| compound | symmetry | functional | volume [Å³/atom] | observed |
|---|---|---|---|---|
| VCaO₃ | P4mm, No. 99 | r2SCAN+U | 11.4 | - |
| AcNaO₂ | R3̄m, No. 166 | r2SCAN | 16.9 | - |
| 2H-InCuO₂ | - | r2SCAN | 13.7 | InCuO2 (R-3m): volume 13.60 Å³/atom (diffraction) |
| IrLiCs₂F₆ | Fm3̄m, No. 225 | r2SCAN | 15.8 | - |
| Bi₂KO₃Cl | P6mm, No. 183 | r2SCAN+rVV10 | 26.1 | - |
| Ag₃BaRa₂P₃ | P6̄2m, No. 189 | r2SCAN | 27.3 | - |
| Ni₃RbO₆ | Cmcm, No. 63 | r2SCAN+rVV10 | 13.6 | - |
| WFeO₄Br | Imm2, No. 44 | r2SCAN+U+rVV10 | 18.3 | - |